[GGA-PBEsol] Pb2Cd2SeTe3 (Pmmm): volume per atom = 29 Å^3/atom
[GGA-PBEsol] L12 Co3Ti: volume per atom = 11 Å^3/atom; vs measured: volume = 11.80 Å³/atom (diffraction)
[GGA-PBEsol] BaH2 (P42/mnm): volume per atom = 24 Å^3/atom; vs measured: BaH2 (Pnma): volume = 18.54 Å³/atom (diffraction)
[PET-MAD-S 1.6 (machine-learned potential)] sulvanite NbCu3S4: volume per atom = 21 Å^3/atom; vs measured: volume = 20.80 Å³/atom (294 K, diffraction)
[PET-MAD-S 1.6+D3(BJ) (machine-learned potential)] YScAlN3 (P2/c), at 10 GPa: volume per atom = 11 Å^3/atom
[DFT-LDA] CdSiBi2 (P3m1): volume per atom = 33 Å^3/atom
[GGA-PBEsol] TlCr3B4 (Pmmm): volume per atom = 10 Å^3/atom
[GFN1-xTB (tight binding)] diamond-cubic Ge (Fd-3m): volume per atom = 24 Å^3/atom; vs measured: volume = 22.64 Å³/atom (298 K, diffraction)
[PBE+D3(BJ)] MoSSe (P-3m1), +3% uniaxial strain along [0001]: volume per atom = 19 Å^3/atom
[optB88-vdW+U] zinc-blende HgO: volume per atom = 18 Å^3/atom; vs measured: HgO (Imm2): volume = 16.13 Å³/atom (diffraction)
[MACE-MPA-0+D3(BJ) (machine-learned potential)] AlYN2 (P-4m2): volume per atom = 14 Å^3/atom
[GGA-PBE] SnPdAg2 (Pm): volume per atom = 18 Å^3/atom
[GGA-PBEsol] Sc3In2N5 (R-3m), +2.4% biaxial strain in the (0001) plane: volume per atom = 12 Å^3/atom
[SevenNet-0+D3(BJ) (machine-learned potential)] AlInCu2O4 (Imm2), -0.5% biaxial strain in the (100) plane: volume per atom = 12 Å^3/atom
[GGA-PBE] PdPtSi2 (Pmn21): volume per atom = 15 Å^3/atom
[r2SCAN meta-GGA] Sn2PbBaO6 (Amm2), -1% biaxial strain in the (001) plane: volume per atom = 14 Å^3/atom
[SevenNet-0 (machine-learned potential)] Si3Ge2Sn (P3m1), +2.4% biaxial strain in the (10-10) plane: volume per atom = 24 Å^3/atom
[GGA-PBEsol] GaInAg2S4 (I-4): volume per atom = 22 Å^3/atom
[r2SCAN+rVV10] B20 NiSi (P213): volume per atom = 11 Å^3/atom; vs measured: NiSi (Pnma): volume = 12.15 Å³/atom (diffraction)
[MACE-MPA-0 (machine-learned potential)] SnHfPb2O6 (I4/m): volume per atom = 14 Å^3/atom
[PBE+D3(BJ)] gamma-GaSe (R3m): volume per atom = 25 Å^3/atom; vs measured: GaSe (P63/mmc): volume = 24.13 Å³/atom (diffraction)
[PBE+D3(BJ)] V2Mo2S5Se3 (P3m1), +1.6% uniaxial strain along [1-100]: volume per atom = 18 Å^3/atom
[PET-OMat-S (machine-learned potential)] Sn2Ge2SeTe3 (Cm), +1.5% uniaxial strain along [001]: volume per atom = 30 Å^3/atom
[GGA-PBE] Zr2YKO6 (P4/mmm): volume per atom = 14 Å^3/atom
[r2SCAN meta-GGA] ZrTiN2 (R-3m): volume per atom = 11 Å^3/atom
[GGA-PBE] Cu5Ni (R-3m): volume per atom = 14 Å^3/atom
[PBE+D3(BJ)] HfMoSe4 (P-3m1), +0.75% biaxial strain in the (0001) plane: volume per atom = 22 Å^3/atom
[r2SCAN meta-GGA] Ir3La (R-3m): volume per atom = 19 Å^3/atom
[PET-MAD-S 1.6 (machine-learned potential)] AuSbS2 (P3m1), at 1 GPa: volume per atom = 26 Å^3/atom
[GGA-PBE] SnTiBa2O6 (Pmm2): volume per atom = 14 Å^3/atom
[r2SCAN meta-GGA] InBPAs (R3m): volume per atom = 19 Å^3/atom
[GGA-PBE] PdRu (P4/mmm): volume per atom = 14 Å^3/atom